Calculated properties

[r²SCAN] Al1 Cu1 Rh14 [No. 123]: lattice constant a = 5.365 Å, lattice constant c = 7.569 Å
[r²SCAN] Ra2CdBi2 [C2/c]: lattice constant a = 10.69 Å, lattice constant b = 15.04 Å, lattice constant c = 7.449 Å
[r²SCAN] wurtzite MgSe [P63mc], Re substituting for Mg, 1 in 36 (remark: doubtful: the run may have ended in a false, metastable or unconverged electronic or spin state): lattice constant a = 4.223 Å, lattice constant c = 6.793 Å, mean distance from the doped site to its 4 nearest neighbours = 2.488 Å, change in volume per atom = -0.285 %
[r²SCAN] As1 F1 La1 Rh1 [No. 129]: lattice constant a = 4.034 Å, lattice constant c = 8.740 Å, density = 7.841 g/cm³, mean distance to the nearest neighbour = 2.535 Å, shortest distance between two atoms = 2.481 Å
[r²SCAN] Pd2 Si2 Zr1 [No. 139], Ge atom occupying a Si lattice site, 1 in 10: lattice constant a = 3.940 Å, lattice constant c = 10.25 Å, mean distance from the doped site to its 5 nearest neighbours = 2.467 Å, change in volume per atom = 0.713 %
[r²SCAN] Cr1 P1 [No. 187]: lattice constant a = 3.067 Å, lattice constant c = 2.978 Å
[r²SCAN+rVV10] Cu1 O3 Si1 [No. 51], Fe atom occupying a Cu lattice site, 1 in 8 (remark: not the ground state): lattice constant a = 8.668 Å, lattice constant b = 2.836 Å, lattice constant c = 4.614 Å, mean distance from the doped site to its 4 nearest neighbours = 1.950 Å, change in volume per atom = 1.236 %
[HSE06] Na2BSO4F3 [P-1]: lattice constant a = 6.668 Å, lattice constant b = 6.657 Å, lattice constant c = 6.693 Å [measured: a = 6.603, b = 6.633, c = 6.635 Å (powder X-ray diffraction, on the paper's own axes)]
[r²SCAN] Mo1 Se3 Ta1 Te1, Cr atom occupying a Mo lattice site (next to 3 Se and 3 Te) in a sheet, 1 in 6: lattice constant a = 3.455 Å, lattice constant b = 11.91 Å, height between the outermost atoms = 3.868 Å, mean distance from the doped site to its 6 nearest neighbours = 2.614 Å, change in area per atom = 0.258 %
[r²SCAN] Pd5 Si1 Zn2 [No. 55], In atom occupying a Zn lattice site, 1 in 8: lattice constant a = 5.467 Å, lattice constant b = 10.39 Å, lattice constant c = 4.032 Å, mean distance from the doped site to its 10 nearest neighbours = 2.744 Å, change in volume per atom = 1.674 %
[r²SCAN] Hf4 Ir1 Pd1 [No. 124], Ni atom occupying a Pd lattice site, 1 in 4: lattice constant a = 6.469 Å, lattice constant c = 5.559 Å, mean distance from the doped site to its 10 nearest neighbours = 2.766 Å, change in volume per atom = -1.042 %
[r²SCAN] Pd3 Pt2 [No. 139], Li atom occupying a Pd lattice site (next to 8 Pd and 4 Pt), 1 in 15: lattice constant a = 2.759 Å, lattice constant c = 19.58 Å, mean distance from the doped site to its 12 nearest neighbours = 2.728 Å, change in volume per atom = -0.756 %
[r²SCAN] Ga2 In3 P5 [No. 5], Se atom occupying a P lattice site (site 1 of 3), 1 in 15: lattice constant a = 12.79 Å, lattice constant b = 5.746 Å, lattice constant c = 9.111 Å, mean distance from the doped site to its 4 nearest neighbours = 2.644 Å, change in volume per atom = 1.871 %
[r²SCAN] Cu6 Ga1 O8 [No. 139]: lattice constant a = 6.361 Å, lattice constant c = 8.993 Å
[r²SCAN] Ge3 Si2 [No. 15], In atom occupying a Ge lattice site (site 1 of 3), 1 in 18: lattice constant a = 5.581 Å, lattice constant b = 28.13 Å, lattice constant c = 3.950 Å, mean distance from the doped site to its 4 nearest neighbours = 2.559 Å, change in volume per atom = 1.631 %
[r²SCAN] TaFePt14 [P4/mmm]: lattice constant a = 5.544 Å, lattice constant c = 7.935 Å
[r²SCAN] ZnGa4GeN6 [Cm]: lattice constant a = 5.513 Å, lattice constant b = 9.554 Å, lattice constant c = 5.192 Å
[r²SCAN] Ga4 Rh5 Ta1 [No. 123]: lattice constant a = 2.940 Å, lattice constant c = 16.09 Å
[r²SCAN+rVV10] S3 Zr1 [No. 11], Al atom occupying a Zr lattice site, 1 in 8: lattice constant a = 5.115 Å, lattice constant b = 3.646 Å, lattice constant c = 9.123 Å, mean distance from the doped site to its 8 nearest neighbours = 2.717 Å, change in volume per atom = 1.018 %
[HSE06] F3 H1 Li4 [No. 221]: lattice constant a = 4.008 Å
[r²SCAN] CsCl-type PdIn, Al atom occupying a Pd lattice site, 1 in 16: lattice constant a = 3.278 Å, mean distance from the doped site to its 8 nearest neighbours = 2.917 Å, change in volume per atom = 0.939 %
[r²SCAN+D3(BJ)] ZrGeSeTe3 [Cmc21], P substituting for Se, 1 in 6: lattice constant a = 3.914 Å, lattice constant b = 16.95 Å, lattice constant c = 10.47 Å, mean distance from the doped site to its 3 nearest neighbours = 2.521 Å, change in volume per atom = -0.776 %
[r²SCAN] Hf11 In16 Y1 [No. 65]: lattice constant a = 14.41 Å, lattice constant b = 14.60 Å, lattice constant c = 6.251 Å
[r²SCAN] Ge1 Mg1 Sr1 [No. 62]: lattice constant a = 7.841 Å, lattice constant b = 4.608 Å, lattice constant c = 8.558 Å, density = 3.965 g/cm³, mean distance to the nearest neighbour = 2.952 Å, shortest distance between two atoms = 2.801 Å [measured: a = 7.8, b = 4.56, c = 8.55 Å (on the paper's own axes)]